When BeMgGe2P4 (I-4) is calculated with PET-OMAD-S (machine-learned potential), the elastic modulus C44 is 50.61 GPa, the VRH Poisson's ratio is 0.282, the polycrystalline longitudinal sound velocity is 6.328 km/s, the polycrystalline shear wave velocity is 3.484 km/s and the Debye characteristic temperature from elastic data is 429.3 K.
When Mg2Pt9Ir (P4/mmm) is calculated with PET-OMat-S (machine-learned potential), the elastic modulus C44 is 91.62 GPa, the VRH Poisson's ratio is 0.333, the polycrystalline longitudinal sound velocity is 4.123 km/s, the polycrystalline shear wave velocity is 2.064 km/s and the Debye characteristic temperature from elastic data is 276.8 K.
When BaSnO3 (barium stannate) (R-3m) is calculated with rigid-ion Morse (force field), the elastic modulus C44 is 29.40 GPa, the VRH Poisson's ratio is 0.304, the polycrystalline longitudinal sound velocity is 4.913 km/s, the polycrystalline shear wave velocity is 2.607 km/s and the Debye characteristic temperature from elastic data is 347.5 K. Experiment gives BaSnO3 (Pm-3m) a transverse speed of sound of 3.81 km/s (at 95% of the theoretical density, at room temperature, by ultrasonic pulse-echo, on a sintered polycrystal). Experiment gives BaSnO3 (cubic perovskite, Pm-3m) a longitudinal speed of sound of 6150 m/s, or 6.15 km/s. Experiment gives BaSnO3 (cubic, Pm-3m) a Poisson's ratio of 0.22 (ceramic) and a Debye temperature of 522 K (ceramic, from elastic constants).
We ran PET-OMat-S+D3(BJ) (machine-learned potential) on Rb3K2LiAs2 (R-3m) (on the lattice of Rb3K2LiSb2) and found that its elastic modulus C44 is 3.81 GPa, its VRH Poisson's ratio is 0.220, its polycrystalline longitudinal sound velocity is 2.383 km/s, its polycrystalline shear wave velocity is 1.428 km/s and its Debye characteristic temperature from elastic data is 139.8 K.
When Sb6WO12 (R-3) is calculated with PET-OMat-S (machine-learned potential), the elastic modulus C44 is 11.47 GPa, the VRH Poisson's ratio is 0.189, the polycrystalline longitudinal sound velocity is 2.219 km/s, the polycrystalline shear wave velocity is 1.374 km/s and the Debye characteristic temperature from elastic data is 173.4 K.
When Ta6ZrRu (I4/mmm) is calculated with PET-MAD-S 1.6 (machine-learned potential), the elastic modulus C44 is 60.66 GPa, the VRH Poisson's ratio is 0.339, the polycrystalline longitudinal sound velocity is 3.902 km/s, the polycrystalline shear wave velocity is 1.926 km/s and the Debye characteristic temperature from elastic data is 246.6 K.
We ran MACE-MPA-0 (machine-learned potential) on Ce2CuRuSi2 (P-4m2) and found that its elastic modulus C44 is 9.82 GPa, its VRH Poisson's ratio is 0.349, its polycrystalline longitudinal sound velocity is 3.662 km/s, its polycrystalline shear wave velocity is 1.761 km/s and its Debye characteristic temperature from elastic data is 219.4 K.
When Hf2WV2Se10 (P-3m1) is calculated with rVV10, the elastic modulus C44 is 14.80 GPa and the VRH Poisson's ratio is 0.255.
When ScCr2AlO6 (R3) is calculated with MACE-MPA-0+D3(BJ) (machine-learned potential), the elastic modulus C44 is 106.2 GPa, the VRH Poisson's ratio is 0.305, the polycrystalline longitudinal sound velocity is 8.766 km/s, the polycrystalline shear wave velocity is 4.638 km/s and the Debye characteristic temperature from elastic data is 713.6 K.
When Mg2CdBN3 (P63/mmc) is calculated with r2SCAN meta-GGA, the elastic modulus C44 is 20.82 GPa, the VRH Poisson's ratio is 0.375, the polycrystalline longitudinal sound velocity is 6.282 km/s, the polycrystalline shear wave velocity is 2.812 km/s and the Debye characteristic temperature from elastic data is 394.4 K.
We ran PET-MAD-S 1.6+D3(BJ) (machine-learned potential) on AgCu2PSe4 (I-42m) and found that its elastic modulus C44 is 22.03 GPa, its VRH Poisson's ratio is 0.363, its polycrystalline longitudinal sound velocity is 3.998 km/s, its polycrystalline shear wave velocity is 1.853 km/s and its Debye characteristic temperature from elastic data is 224.1 K.
When Ge4Sn2SeTe5 (P3m1) is calculated with MACE-MPA-0 (machine-learned potential), the elastic modulus C44 is 12.15 GPa, the VRH Poisson's ratio is 0.304, the polycrystalline longitudinal sound velocity is 2.787 km/s, the polycrystalline shear wave velocity is 1.480 km/s and the Debye characteristic temperature from elastic data is 159.6 K.
When BaMoBiO6 (P312) is calculated with PET-OMat-S (machine-learned potential), the elastic modulus C44 is 25.65 GPa, the VRH Poisson's ratio is 0.343, the polycrystalline longitudinal sound velocity is 4.272 km/s, the polycrystalline shear wave velocity is 2.088 km/s and the Debye characteristic temperature from elastic data is 269.3 K.
We ran PET-MAD-S 1.6 (machine-learned potential) on Cd3MgSe4 (R3m) and found that its elastic modulus C44 is 14.30 GPa, its VRH Poisson's ratio is 0.349, its polycrystalline longitudinal sound velocity is 3.750 km/s, its polycrystalline shear wave velocity is 1.806 km/s and its Debye characteristic temperature from elastic data is 198.6 K.
We ran PET-MAD-S 1.6 (machine-learned potential) on Sc2Ag2Cu2MgIn (P-4m2) (with the lattice vectors of Sc2Ag2Cu2InGa) and found that its elastic modulus C44 is 59.13 GPa, its VRH Poisson's ratio is 0.345, its polycrystalline longitudinal sound velocity is 4.530 km/s, its polycrystalline shear wave velocity is 2.201 km/s and its Debye characteristic temperature from elastic data is 286.9 K.
We ran SevenNet-l3i5 (machine-learned potential) on La2CoIn8 (P4/mmm) and found that its elastic modulus C44 is 16.31 GPa, its VRH Poisson's ratio is 0.355, its polycrystalline longitudinal sound velocity is 3.275 km/s, its polycrystalline shear wave velocity is 1.552 km/s and its Debye characteristic temperature from elastic data is 177.1 K.
When Mn2AlIn (P4/mmm) is calculated with SevenNet-0 (machine-learned potential), the elastic modulus C44 is 51.68 GPa, the VRH Poisson's ratio is 0.306, the polycrystalline longitudinal sound velocity is 3.924 km/s, the polycrystalline shear wave velocity is 2.074 km/s and the Debye characteristic temperature from elastic data is 275.8 K.
We ran GGA-PBEsol on Mg2ScN (R-3m) and found that its elastic modulus C44 is 14.78 GPa, its VRH Poisson's ratio is 0.313, its polycrystalline longitudinal sound velocity is 6.132 km/s, its polycrystalline shear wave velocity is 3.197 km/s and its Debye characteristic temperature from elastic data is 411.8 K.
When MnCo4Al5 (P4/mmm) is calculated with PET-OMat-S (machine-learned potential), the elastic modulus C44 is 138.3 GPa, the VRH Poisson's ratio is 0.258, the polycrystalline longitudinal sound velocity is 6.990 km/s, the polycrystalline shear wave velocity is 3.993 km/s and the Debye characteristic temperature from elastic data is 579.1 K.
When SrNi2O6 (P-31m) is calculated with r2SCAN meta-GGA, the elastic modulus C44 is 44.07 GPa, the maximum atom-resolved spin moment is 0.237 μ_B, the VRH Poisson's ratio is 0.349, the polycrystalline longitudinal sound velocity is 6.023 km/s, the polycrystalline shear wave velocity is 2.903 km/s and the Debye characteristic temperature from elastic data is 421.6 K.
When Ba6NiZn (P-31c) is calculated with PET-OMat-S (machine-learned potential), the elastic modulus C44 is 4.57 GPa, the VRH Poisson's ratio is 0.299, the polycrystalline longitudinal sound velocity is 2.125 km/s, the polycrystalline shear wave velocity is 1.138 km/s and the Debye characteristic temperature from elastic data is 101.6 K.
We ran PET-MAD-S 1.6 (machine-learned potential) on Ti2WP2 (P4/mbm) (with the lattice vectors of Ti2WB2) and found that its elastic modulus C44 is 239.7 GPa, its VRH Poisson's ratio is 0.289, its polycrystalline longitudinal sound velocity is 8.461 km/s, its polycrystalline shear wave velocity is 4.612 km/s and its Debye characteristic temperature from elastic data is 677.8 K.
We ran AM05 on wurtzite mercury sulfide (P63mc) and found that its elastic modulus C44 is 10.87 GPa, its VRH Poisson's ratio is 0.395, its polycrystalline longitudinal sound velocity is 3.197 km/s, its polycrystalline shear wave velocity is 1.330 km/s and its Debye characteristic temperature from elastic data is 151.1 K. Experimentally, HgS (cinnabar, P3121) has a longitudinal speed of sound of 2.4 km/s and a transverse speed of sound of 1.27 km/s. Experimentally, HgS (phase not stated) has a Debye temperature of 152 K (calorimetric, extrapolated to 0 K).
We ran MACE-MPA-0 (machine-learned potential) on RhPt5Ru4 (P4/mmm) and found that its elastic modulus C44 is 180.1 GPa, its VRH Poisson's ratio is 0.294, its polycrystalline longitudinal sound velocity is 5.326 km/s, its polycrystalline shear wave velocity is 2.879 km/s and its Debye characteristic temperature from elastic data is 390.6 K.